the cesium sulfide Cs2S3 (space group Cmc21, #36) was studied in HSE06+D3, where its atomic volume equals 32.2 Å³/atom. In experiments on it, the volume is 34.21 Å³/atom (diffraction).

Within r²SCAN, the magnesium indium selenide Mg3In2Se6 (space group R3, #146) is found to have an atomic volume of 28.2 Å³/atom.

Within r²SCAN, spinel ZnGa2O4 (space group Fd-3m) is found to have an atomic volume of 10.3 Å³/atom.

the Lu-Mg-Ag compound LuMgAg (space group P-62m, #189) was studied in r²SCAN, where its atomic volume equals 22.3 Å³/atom.

the scandium nickel boride Sc2Ni3B6 (space group Cmmm, #65) was studied in r²SCAN, where its atomic volume equals 9.6 Å³/atom.

Within HSE, chalcopyrite MgSnP2 is found to have an atomic volume of 24.9 Å³/atom.

Within HSE, the potassium gallium telluride KGaTe2 (space group I-42d, #122) is found to have an atomic volume of 37.0 Å³/atom.

cubic BaFeO3 (space group Pm-3m) was studied in r²SCAN, where its atomic volume equals 12.2 Å³/atom. When BaFeO3 (R3m) is measured, the volume is 13.08 Å³/atom (293 K, diffraction).

Li3Pd4 (space group R-3) was studied in r²SCAN+rVV10, where its atomic volume equals 13.2 Å³/atom.

Within r²SCAN, the thulium tantalum carbide TmTa3C4 (space group Cmmm, #65) is found to have an atomic volume of 11.8 Å³/atom.

Within r²SCAN, K2NiF4-type Ba2ZrO4 is found to have an atomic volume of 16.9 Å³/atom. When it is measured, the volume is 17.16 Å³/atom (diffraction).

Sr2MnGaO5 (space group Ima2) was studied in r²SCAN, where its atomic volume equals 13.3 Å³/atom. In the lab, Sr2MnGaO5 (Ima2) shows a volume of 13.32 Å³/atom (diffraction).

Within r²SCAN, the hafnium zirconium nitride HfZr4N (space group C2/c, #15) is found to have an atomic volume of 19.9 Å³/atom.

Within r²SCAN, langasite-type Ca3Al3NbSi2O14 is found to have an atomic volume of 11.9 Å³/atom.

ordered MgSe0.5S0.5 (space group R-3m, #166) was studied in r²SCAN, where its atomic volume equals 19.0 Å³/atom.

the scandium zirconium nitride ScZr3N (space group Pm-3m, #221) was studied in r²SCAN, where its atomic volume equals 19.1 Å³/atom.